DFT results

Q: What does DFT (PBEsol) give for frankdicksonite (BaF2) (at 10 gigapascals)?
A: The lowest optical phonon frequency at Γ (imaginary shown as negative) is 247.9 1/cm, the average κL at room temperature is 24.16 W/mK and the κl,avg (300 K, no isotope scattering) is 24.41 W/mK.
Experiment gives BaF2 (fluorite, Fm-3m) at ambient pressure a thermal conductivity of 0.12 W/(cm K), or 12 W/(m K) (single crystal, 273 K).

Q: What does DFT (PBEsol) give for Sr [Fm-3m]?
A: The volume per atom is 51.8 Å^3/atom.
In experiments on it, the volume is 56.32 Å³/atom (diffraction).

Q: What does DFT-LDA give for L21 ZrCu2Al?
A: The volume per atom is 14.3 Å^3/atom.

Q: What does DFT (PBEsol) give for KI [Fm-3m] (at 2 GPa)?
A: The G_VRH is 7.61 GPa, the E_Hill is 20.43 GPa, the elastic stiffness coefficient c11 is 53.68 GPa, the elastic stiffness coefficient c12 is 5.43 GPa and the elastic stiffness coefficient c44 is 2.59 GPa.
Experiment gives KI (Fm-3m) at ambient pressure a Young's modulus of 14 GPa, a C11 of 26.7 GPa (adiabatic), a C12 of 4.5 GPa (ultrasonic pulse technique) and a C44 of 3.7 GPa (295 K). Experiment gives KI (cubic, Fm-3m) at ambient pressure a shear modulus of 6.2 GPa.

Task: estimate the r2SCAN+SOC result for the Ti-Ta-Ag compound TiTaAg2 [#187] (remark: doubtful: the average over energy may be far from the value at the Fermi level itself, and can even change the other way).
Answer: density of states N(E) averaged over approximately EF ± 0.2 eV 0.953 states/eV per atom

Q: What does RPBE+SOC give for rock-salt NbC [#225]?
A: The density of states N(E) averaged over approximately EF ± 0.2 eV is 0.358 states/eV per atom and the average electron speed at the Fermi level is 8.158 10⁵ m/s.

Q: What does SevenNet-0 (machine-learned potential) give for Ta [Im-3m]?
A: The volume per atom is 18.3 Å^3/atom.
In the lab, it shows a volume of 18.01 Å³/atom (diffraction).

Q: What does DFT (PBEsol) give for Sc2GaN3 (scandium gallium nitride) [#71] (constrained to the Sc2InN3 lattice)?
A: The mean nearest-neighbour distance is 2.248 Å and the Ga-site bond length averaged over the 6 nearest neighbours is 2.251 Å.